DFT results

ordered Hf0.75Ti0.25N (P2_1/m) (+2.4% biaxial strain in the (100) plane) was studied in PET-OMat-S (machine-learned potential), where its volume equals 11.6 Å³/atom.
Within PBE+D3(BJ), a two-dimensional (2D) nanosheet of BrIPb (remark: doubtful) is found to have an electron affinity of 3.78 eV.
Within PET-OMAD-S (machine-learned potential), AlInN4Sc2 (P3m1) is found to have an elastic constant C44 of 53.78 GPa.
Within WC, PtGe (P213) (remark: doubtful: it includes the strain energy of another functional's geometry) is found to have an energy of formation of -0.30 eV/atom. In experiments on PtGe (Pnma), the formation enthalpy is -90.79 kJ/mol, or -0.4705 eV/atom (direct synthesis calorimetry).
Mn3NRh (Pm-3m) (at 12 GPa) was studied in PBE (remark: without LO-TO splitting), where its top optical phonon equals 613 cm-1.
Hf2Ni2Si3Ta (Cm) (-1.6% biaxial strain in the (001) plane) was studied in PBEsol, where its lattice constant a equals 9.430 Å, its lattice constant b equals 3.718 Å, its lattice constant c equals 12.89 Å, its density equals 10.87 g/cm³, its mean distance to the nearest neighbour equals 2.395 Å and its shortest distance from Ta to its first shell of neighbours equals 2.618 Å.
Within PBE, INaO6Pb2 (Fm-3m) is found to have an energy of formation of -0.95 eV/atom.
CoSe (P63/mmc) was studied in PBE, where its density equals 7.821 g/cm³, its mean distance to the nearest neighbour equals 2.454 Å, its lattice constant a equals 3.606 Å, its lattice constant c equals 5.201 Å and its mean distance from the Co site to its 6 nearest neighbours equals 2.454 Å. Experiment gives it a density of 7.56 g/cm³ (freboldite, X-ray density) and a = 3.62, c = 5.29 Å (NiAs type (B8)).
A two-dimensional (2D) nanosheet of ordered W0.5Mo0.5S2 (+1.5% biaxial strain in its plane) was studied in PBEsol, where its electron affinity equals 4.26 eV.
BaO6Ru2Sr (Imm2) (-2.4% biaxial strain in the (001) plane, other dimensions held) was studied in PBE, where its density of states within about 0.2 eV of the Fermi level equals 0.424 states/eV per atom, its spin polarisation near the Fermi level equals -24.86 %, its largest spin moment on one atom equals 1.261 μB and its mean in-plane stress, positive in tension equals -10.01 GPa.
Within PBE+D3(BJ), MoS2Se2W (P-6m2) (+3.6% biaxial strain in the (0001) plane, other dimensions held) is found to have a calculated band gap of 0.00 eV. When MoS2Se2W (alloy, P63/mmc) is measured, the optical gap is 1.74 eV (nanostructure, UV-Vis absorbance).
Within AM05, alpha-quartz O2Si (P3_221) (+3% uniaxial strain along [1-100], other dimensions held) is found to have an energy relative to the unstrained cell of 2.665 meV/atom and a uniaxial stress, positive in tension of 2.673 GPa.
CdHg5Te6 (C2) was studied in HSE06@PBE, where its calculated band gap equals 1.00 eV.
Within HSE06@PBE, a sheet of Mo2SSe3 (+3.2% uniaxial strain along a shortest lattice vector, other dimensions held) is found to have a calculated band gap of 1.96 eV.
Within MACE-MPA-0 (machine-learned potential), AlLa3O6 (P3m1) is found to have an energy of formation of -3.18 eV/atom.
Within LDA+U, Cu2InO4Sc (C2/m) (+3.6% biaxial strain in the (100) plane) is found to have a calculated smallest direct gap of 1.502 eV.